First-principles data

C1 Hf1 N1 Ta1 (space group P4/mmm, No. 123) by PBE -> volume 11.4 Å³/atom
Pt2 Sc1 Sn1 (space group Fm-3m, No. 225) by r2SCAN -> volume 17.8 Å³/atom; vs measured: volume = 17.28 Å³/atom (diffraction)
silicon carbide (SiC) (space group P3m1, No. 156), +0.75% (0001) biaxial strain by PET-OMat-S (machine-learned potential) -> volume 11.1 Å³/atom; vs measured: unstrained SiC (R3m): volume = 10.33 Å³/atom (diffraction)
rock-salt MgS (space group Fm-3m), -3% uniaxial strain along [110] by SevenNet-0 (machine-learned potential) -> volume 17.6 Å³/atom; vs measured: unstrained MgS (Fm-3m): volume = 17.61 Å³/atom (diffraction)
AlB2-type ZrB2 (space group P6/mmm) by optB86b-vdW -> volume 10.2 Å³/atom; vs measured: volume = 10.18 Å³/atom (diffraction)
scheelite-type strontium tungstate by LDA -> volume 13.7 Å³/atom
aluminum nitride (AlN) by PBEsol -> volume 10.5 Å³/atom; vs measured: volume = 10.43 Å³/atom (diffraction)
ruthenium diselenide (RuSe2) (space group Pnnm, No. 58) by PBEsol -> volume 18.0 Å³/atom; vs measured: RuSe2 (Pa-3): volume = 17.42 Å³/atom (diffraction)
MgCu2-type SrAl2 by PET-OMAD-S (machine-learned potential) -> volume 22.9 Å³/atom
chalcopyrite CuTlSe2 by r2SCAN -> volume 25.7 Å³/atom; vs measured: volume = 24.81 Å³/atom (diffraction)
hcp Sc (space group P63/mmc) by r2SCAN -> volume 24.9 Å³/atom; vs measured: volume = 24.81 Å³/atom (diffraction)
AlB2-type vanadium diboride (space group P6/mmm, No. 191), 15 GPa by PBE -> volume 7.5 Å³/atom; vs measured: VB2 (P6/mmm) at ambient pressure: volume = 7.82 Å³/atom (diffraction)
rutile tin dioxide, 4 GPa by PBEsol -> volume 12.0 Å³/atom; vs measured: SnO2 (P42/mnm) at ambient pressure: volume = 11.91 Å³/atom (diffraction)
ordered Mg0.25Zn0.75Te (space group I-42m, No. 121) by PBE -> volume 31.2 Å³/atom
gallium phosphide (GaP), 2 GPa by revPBE -> volume 21.1 Å³/atom; vs measured: GaP (F-43m) at ambient pressure: volume = 20.24 Å³/atom (diffraction)
B6As (space group R-3m) by PBEsol -> volume 9.2 Å³/atom
N3 Nb2 Ti1 (space group P-6m2, No. 187) by PBEsol -> volume 10.3 Å³/atom
bcc tantalum, 1.5 GPa by r2SCAN -> volume 17.9 Å³/atom; vs measured: Ta (Im-3m) at ambient pressure: volume = 18.06 Å³/atom (diffraction)
NiAs-type SnCu, -1.2% (0001) biaxial strain by r2SCAN -> volume 18.3 Å³/atom; vs measured: unstrained SnCu (P63/mmc): volume = 19.33 Å³/atom (diffraction)
Ir1 Pt3 (space group P-6m2, No. 187) by PBEsol -> volume 14.9 Å³/atom
indium phosphide (InP), 2 GPa by PBEsol -> volume 24.7 Å³/atom; vs measured: InP (F-43m) at ambient pressure: volume = 25.03 Å³/atom (diffraction)
rock-salt SrS (space group Fm-3m) by PBEsol -> volume 26.7 Å³/atom; vs measured: volume = 27.14 Å³/atom (diffraction)
rhombohedral perovskite lanthanum aluminate, 9 GPa by PBEsol -> volume 10.3 Å³/atom; vs measured: LaAlO3 (R-3c) at ambient pressure: volume = 10.85 Å³/atom (diffraction)
Ag1 Al3 (space group P-6m2, No. 187) by PET-OMat-S (machine-learned potential) -> volume 16.8 Å³/atom
Cu1 La1 O2 (space group C2/m, No. 12) by PBEsol (remark: doubtful: it relaxed to a cell whose proportions differ from the given one's by over 8%) -> volume 17.7 Å³/atom; vs measured: Cu1 La1 O2 (R-3m): volume = 18.10 Å³/atom (diffraction)
Hf1 N2 Ta1 (space group P-3m1, No. 164) by MACE-MPA-0 (machine-learned potential) -> volume 11.4 Å³/atom
hexagonal close-packed lutetium, 8 GPa by r2SCAN -> volume 25.3 Å³/atom; vs measured: Lu (P63/mmc) at ambient pressure: volume = 29.69 Å³/atom (diffraction)
TaN (space group P-62m) by PBE -> volume 11.4 Å³/atom; vs measured: volume = 11.34 Å³/atom (diffraction)
ordered Sc0.5Al0.5N (space group P4/mmm, No. 123) by PBEsol -> volume 9.9 Å³/atom
silver (Ag) by r2SCAN -> volume 17.3 Å³/atom; vs measured: volume = 16.87 Å³/atom (diffraction)
Ta3 Ti1 (space group Cmmm, No. 65) by PET-OMat-S (machine-learned potential) -> volume 18.0 Å³/atom
rock-salt CsF (space group Fm-3m) by SCAN -> volume 26.9 Å³/atom; vs measured: volume = 27.11 Å³/atom (diffraction)